Computed values

tetragonal IrMoPt₈ [P4/m, no. 83] / MACE-MPA-0 (machine-learned potential) / volume: 15.4 Å3/atom
orthorhombic PtTa [Amm2, no. 38], on the lattice of MoPt / r2SCAN meta-GGA (remark: without LO-TO splitting) / maximum zone-center phonon frequency (no LO-TO splitting): 206 cm⁻¹
Ga3AlPAs3 [Amm2], +1.5% biaxial strain in the (001) plane, other dimensions held / HSE06 hybrid DFT / mean nearest-neighbour distance: 2.440 Å / d_min(Ga–first shell): 2.417 Å / maximum distance from Ga to its first-shell neighbors: 2.490 Å
rhombohedral Hg₂SSe₄Zn₃ [R3m, no. 160] / Stillinger-Weber (force field) / volume: 24.3 Å3/atom
rhombohedral Se₃Y₂ [R-3c, no. 167], on the lattice of La2Se3 / LDA (VWN) / calculated bandgap: 1.86 eV
orthorhombic CuO₂Sr, -2% biaxial strain in the (010) plane / r2SCAN meta-GGA / a-axis lattice constant: 3.525 Å / b: 16.34 Å / c-axis length: 3.853 Å / calculated density: 5.482 g/cm^3 / mean nearest-neighbour distance: 2.055 Å / d_min(O–first shell): 1.898 Å [expt.: CuO2Sr (orthorhombic, zigzag Cu-O chains, Cmcm): a = 3.574, b = 16.332, c = 3.911 Å (powder X-ray diffraction, on the paper's own axes); unstrained CuO2Sr (Cmcm): density = 5.32 g/cm³ (single crystal, X-ray density)]
triclinic InSScSe₃Zn [P1, no. 1] / WC / electron effective mass: 0.83 mₑ
Fr6H2BrCl3 [Cm] / DFT (PBEsol) (remark: doubtful) / hole conductivity effective mass (directional harmonic mean): 5.522 mₑ
Ba2OsO6 [P-3m1] / r2SCAN meta-GGA / calculated density: 7.242 g/cm^3 / mean nearest-neighbour distance: 2.075 Å / a-axis lattice constant: 5.689 Å / c-axis length: 4.588 Å / mean bond length between the Ba site and its 12 nearest neighbours: 2.873 Å
tetragonal Bi₂BrLaO₄ [P4/mmm, no. 123], +1.6% uniaxial strain along [100] / vdW-DF3-opt1 / volume: 18.3 Å3/atom
Cu2InAlTe4 [I-4] / PET-OMat-S+D3(BJ) (machine-learned potential) (remark: without LO-TO splitting) / maximum zone-center phonon frequency (no LO-TO splitting): 305 cm⁻¹
rhombohedral NiO₃Zr [R-3, no. 148], +1% biaxial strain in the (10-10) plane / HSE06 hybrid DFT / lowest zone-center optical phonon frequency (negative if imaginary): 164.2 cm⁻¹
AlB4N5 [I-4m2], at 10 GPa / r2SCAN+D3(BJ)-ATM / volume: 6.5 Å3/atom
In4AlN2As3 [R3m] / HSE06 hybrid DFT / density of states within about 0.2 eV of the Fermi energy: 0.092 states/eV per atom
cubic C₂GeSc₆Si [Fm-3m, no. 225], +0.8% biaxial strain in the (001) plane / r2SCAN meta-GGA / calculated density: 3.727 g/cm^3 / mean nearest-neighbour distance: 2.403 Å / d_min(Si–first shell): 3.138 Å / maximum distance from Si to its first-shell neighbors: 3.154 Å / strain perpendicular to the (001) plane: -0.222 %
cubic F₆WYb [Fm-3m, no. 225] / r2SCAN meta-GGA (remark: without LO-TO splitting) / maximum zone-center phonon frequency (no LO-TO splitting): 599 cm⁻¹